When Pd3Cu3TiY [Pm] is calculated with r²SCAN, the volume is 15.3 Å^3/atom.
We ran HSE06 on Cs3F2Cl(10-10) [P-3m1] (11.4 Å slab) and found that its IP is 6.42 eV.
When GaInSb2(100) [Pmn21] (11.1 Å slab) is calculated with PBEsol, the CBM depth below vacuum is 3.99 eV.
When the (100) surface of Zr2Te [C2/m] (15.2 Å film) is calculated with r²SCAN, the average nearest-neighbor distance is 2.950 Å, the film thickness (nucleus to nucleus) is 13.01 Å and the separation of the closest pair of atoms is 2.890 Å.
When a neutral In vacancy in In2TeS4 [I4/m] (28-atom cell, from the pure elements) is calculated with r²SCAN, the defect formation energy is 4.00 eV.
When Au2LaCa2 [P4/mbm] is calculated with PBEsol (remark: doubtful), the near-Fermi-level density of states (DOS, window half-width ≈ 0.2 eV) is 0.710 states/eV per atom.
When a neutral Sb-on-Cu antisite in EuCuSb [P63/mmc] (24-atom cell, from the pure elements) is calculated with PBEsol, the defect formation energy is 1.01 eV.
When a neutral Al_Ni center (site 2 of 4) in Al3Ni7 [C2/m] (Ni-rich limit, 30-atom supercell) is calculated with r²SCAN, the defect formation energy is 1.45 eV.
When Pb2MgSSe2 [P3m1] is calculated with PBEsol, the volume is 24.8 Å^3/atom.
We ran GFN1-xTB (tight binding) on a Zn_Si center in BC8 elemental silicon (1 of 64 replaced) and found that its calculated energy of the lowest unoccupied state relative to the highest occupied state is 0.000 eV.
We ran PBEsol on InAg6Ba2(10-10) [P-3m1] (10.9 Å slab) and found that its near-Fermi-level density of states (DOS, window half-width ≈ 0.2 eV) is 0.427 states/eV per atom.
We ran HSE03 on Li2KAsBr6(11-20) [R-3] (13.4 Å slab) and found that its calculated VBM–CBM gap is 3.39 eV.
When AuScSi [P-6m2] is calculated with r²SCAN, the volume is 17.7 Å^3/atom. In the lab, it shows a volume of 17.42 Å³/atom (diffraction).
When Cu2PdY3(110) [P4/mmm] (4.9 Å slab) is calculated with PET-OMat-S (machine-learned potential), the surface formation energy is 0.83 J/m^2.
When a neutral v_O center (site 6 of 6) in CuMg2TeO6 [P1] (30-atom host supercell) is calculated with PBEsol0 (remark: doubtful), the calculated largest energy gap near the Fermi level is 2.813 eV.
When a neutral F interstitial in LiMnBO3 [P-6] (36-atom cell) is calculated with PBEsol+DMFT (remark: not the ground state), the maximum long-time d-shell magnetic moment in the paramagnetic phase is 4.872 μ_B and the highest instantaneous on-site magnetic moment of the d electrons is 4.885 μ_B.
When a neutral H_i center in MnBi2ZnO6 [R3] (30-atom supercell, referenced to the pure elements) is calculated with r²SCAN, the defect formation energy is 0.34 eV.
We ran BLYP on Ru3CoRh2Al6 [Cmmm] and found that its near-Fermi-level density of states (DOS, window half-width ≈ 0.4 eV) is 0.552 states/eV per atom and its energy of mixing ΔE_mix (reference states: RuCoAl2 and RuRhAl2, both in space group P4/mmm) is 7.008 meV/atom.
We ran PBEsol on a neutral v_As center (site 2 of 6) in Ga5In2As6Sb [Imm2] (28-atom host supercell) (remark: doubtful) and found that its total spin moment per cell is 0.129 μ_B and its largest local magnetic moment (spin contribution) is 0.022 μ_B.
When a C_S center in TiS2 (titanium(IV) sulfide) [I41/amd] (1 of 16 replaced) is calculated with PBEsol, the energy of substitution is 4.72 eV.
When a neutral v_Hf center (next to 5 Co, 7 Cr and 4 Hf) in CoCrHf [Amm2] (36-atom supercell, referenced to the pure elements) is calculated with r2SCAN+rVV10 (remark: doubtful: it includes the strain energy of another functional's geometry), the defect formation energy is 3.89 eV.
We ran MVS on an I_Te center in Cs6OTe2 [P-3] (1 of 6 replaced) (remark: doubtful) and found that its total spin moment per cell is 0.977 μ_B.
We ran PBEsol on the (110) surface of TiAgCuAl [P4mm] (8.0 Å film) and found that its near-Fermi-level density of states (DOS, window half-width ≈ 0.2 eV) is 0.881 states/eV per atom.
We ran HISS on a two-dimensional crystal of HfSTe (remark: doubtful) and found that its calculated largest energy gap near the Fermi level is 0.376 eV and its calculated energy of the lowest unoccupied state relative to the highest occupied state is 0.376 eV.
When an O_N center (site 2 of 2) in WTa2CN2 [P1] (1 of 12 replaced) is calculated with r²SCAN, the energy of substitution is -0.78 eV.
We ran HSE06 on Fe4SiGe3 [R3] and found that its near-Fermi-level density of states (DOS, window half-width ≈ 0.4 eV) is 0.268 states/eV per atom, its DOS spin polarization near E_F is -13.01 % and its largest local magnetic moment (spin contribution) is 2.516 μ_B.
When W2Mo9 [C2/m] is calculated with SevenNet-l3i5 (machine-learned potential) (remark: without LO-TO splitting), the ω_max(Γ) is 208 cm^-1.
When GaAcF6(11-20) [R-3m] (7.1 Å slab) is calculated with GAM (remark: doubtful: it includes the strain energy of another functional's geometry), the surface formation energy is 0.24 J/m^2.
When a neutral Xe_i center in CuNaRbAs [P21/m] (32-atom host supercell) is calculated with PBEsol, the calculated largest energy gap near the Fermi level is 0.612 eV and the calculated energy of the lowest unoccupied state relative to the highest occupied state is 0.612 eV.
When a neutral H_i center in InYSe2 [R-3m] (28-atom supercell, referenced to the pure elements) is calculated with HSE06 (remark: doubtful: it includes the strain energy of another functional's geometry), the defect formation energy is 1.70 eV.
When NiLaSb(11-20) [P63/mmc] (8.7 Å slab) is calculated with HSE06 (remark: doubtful: this k-mesh is coarse for a metal), the IP is 4.00 eV.
When an In_Ni center (site 2 of 2) in La4Ni3O8 (La-438) [I4/mmm] (1 of 6 replaced) is calculated with r²SCAN (remark: doubtful), the energy of substitution is -0.29 eV.